C6H4BrNO (space group P2_1, no. 4), at 8 GPa by r2SCAN+D4 -> harmonic average of the effective mass of holes over crystal directions 2.196 m_0
Pt2Ge3Se5 (space group R-3m) by PET-MAD-S 1.6 (machine-learned potential) -> Voigt–Reuss–Hill shear modulus 29.40 GPa, Young's modulus (Voigt–Reuss–Hill average) 78.58 GPa, stiffness matrix element C11 121.5 GPa, stiffness matrix element C12 64.72 GPa, stiffness matrix element C13 65.69 GPa, stiffness matrix element C33 92.58 GPa
CoNi5Ge3 (space group Amm2, no. 38) by r2SCAN (remark: doubtful) -> bulk modulus 184 GPa
Ta6Al7 (space group R-3m), -3% uniaxial strain along [11-20], other dimensions held by r2SCAN -> ⟨dNN⟩ 2.604 Å, shortest Al–X distance (X in the first shell) 2.456 Å, longest Al–X distance (X = first-shell neighbor) 3.033 Å
VSi4C5 (space group R3m, no. 160) by PBEsol -> cell volume per atom 10.5 Å^3/atom
Ag2CdZn3Ga2S8 (space group P1, no. 1), at 2 GPa by HSE06 -> longest Ag–X distance (X = first-shell neighbor) 2.549 Å, dilatation ΔV/V -2.608 %
Fe4Sb5O13 (space group P-1, no. 2) by r2SCAN (remark: not the ground state) -> cell volume per atom 14.6 Å^3/atom
calcium carbide (space group I4/mmm, no. 139), +1.5% biaxial strain in the (001) plane by PBEsol -> harmonic average of the effective mass of holes over crystal directions 2.277 m_0, ΔE vs. the undeformed cell 2.549 meV per atom, average of the two in-plane principal stresses (tension taken as positive) 1.817 GPa
Zr2TiWN4 (space group C2/m, no. 12), -1.5% biaxial strain in the (100) plane, other dimensions held by r2SCAN (remark: doubtful) -> ΔE vs. the undeformed cell 10.84 meV per atom
C6H18SSi2 (space group C2/c, no. 15), at 8 GPa by HSE06+D3 -> cell volume per atom 7.1 Å^3/atom [experimental value: C6H18SSi2 (C2/c) at ambient pressure: volume 10.43 Å³/atom (100 K, diffraction)]
ScPt2Ga7 (space group I4/mmm, no. 139) by TM (remark: doubtful: it includes the strain energy of another functional's geometry) -> E_form -0.57 eV atom⁻¹
NbCu (space group P4/nmm, no. 129) by MS-B86bl -> cell volume per atom 15.1 Å^3/atom
BiVAs2 (space group R3m, no. 160) by PET-OMat-S (machine-learned potential) (remark: doubtful: it includes the strain energy of another functional's geometry) -> E_form -0.01 eV atom⁻¹
GdHgGa (space group P6_3/mmc, no. 194), -1% uniaxial strain along [1-100] by PBEsol -> electronic DOS in a window of about ±0.2 eV centered on the Fermi energy 0.590 states/eV per atom, near-EF spin polarization -18.29 %, largest local spin magnetic moment μ_spin 6.889 Bohr magnetons, ΔE vs. the undeformed cell 0.995 meV per atom, uniaxial normal stress (compression negative) -1.239 GPa
RbCo2Se2 (space group I4/mmm, no. 139), on the lattice of CsCo2Se2 by r2SCAN -> electronic DOS in a window of about ±0.2 eV centered on the Fermi energy 0.520 states/eV per atom, near-EF spin polarization -76.25 %, largest local spin magnetic moment μ_spin 2.251 Bohr magnetons [experimental value: unstrained RbCo2Se2 (I4/mmm): ordered moment 0.59 μB (single crystal, for Co, SQUID-VSM magnetisation)]
CrRuFe2P4 (space group Pm, no. 6) by r2SCAN+SOC -> net magnetic moment μ 0.28 μ_B/atom
Ag2PbSiSe2Te2 (space group C2, no. 5) by LDA -> harmonic average of the effective mass of holes over crystal directions 0.534 m_0
Au3AgSn4 (space group R3) by LDA -> electronic DOS in a window of about ±0.2 eV centered on the Fermi energy 0.432 states/eV per atom
RuIn3 (space group P4_2/mnm, no. 136), +1.5% biaxial strain in the (110) plane by HSE06 -> cell volume per atom 22.8 Å^3/atom
HfAu4 (space group I4/mmm, no. 139) by SevenNet-l3i5 (machine-learned potential) -> bulk modulus 124 GPa
C4H8N2O2Se (space group P-1, no. 2), at 1.5 GPa by HSE06+D3 (remark: doubtful) -> conduction-band effective mass 2.75 m_0
C18H15BrF3NO (space group P1) by DD-RSH-CAM -> calculated Eg 6.38 eV
gadolinium oxychloride (space group P4/nmm, no. 129), +3% uniaxial strain along [001] by SevenNet-0 (machine-learned potential) -> cell volume per atom 18.2 Å^3/atom
CH3GeNO (space group Pnma, no. 62) by PBEsol -> harmonic average of the effective mass of holes over crystal directions 2.552 m_0
CuPtNiGa (space group P4/nmm, no. 129), on the lattice of PtAuNiGa by PBEsol -> ⟨dNN⟩ 2.664 Å, average Cu-site bond length (12 nearest neighbors) 2.696 Å
RuPt4NiSi4 (space group Amm2, no. 38), -0.5% uniaxial strain along [100] by r2SCAN -> cell volume per atom 14.3 Å^3/atom
Ti2Ag5 (space group I4/mmm, no. 139), +1.5% uniaxial strain along [100] by PET-OMat-S (machine-learned potential) -> cell volume per atom 17.7 Å^3/atom
AlB2-type chromium diboride (space group P6/mmm, no. 191) by PET-OMat-S (machine-learned potential) (remark: without LO-TO splitting) -> highest optical phonon frequency at Γ 903 cm-1
ordered Nb3Al0.5Ga0.5 (space group Pm-3, no. 200) by LDA (VWN) -> electronic DOS in a window of about ±0.2 eV centered on the Fermi energy 1.442 states/eV per atom
Li2CdGeSe2Te2 (space group Fmm2, no. 42) by r2SCAN (remark: doubtful) -> harmonic average of the effective mass of holes over crystal directions 0.738 m_0
Mn2HfTeO8 (space group Cmmm, no. 65), no spin by r2SCAN (remark: doubtful: this method may have relaxed the cell to another structure than the given one) -> energy referenced to the solution from a ferromagnetic initial guess 2163 meV per Mn atom
yttrium ruthenate (space group Fd-3m, no. 227) by PBEsol -> electronic DOS in a window of about ±0.4 eV centered on the Fermi energy 0.698 states/eV per atom, near-EF spin polarization -13.61 %, largest local spin magnetic moment μ_spin 0.216 Bohr magnetons [experimental value: ordered moment 1.36 μB (cubic pyrochlore, for Ru, neutron powder diffraction)]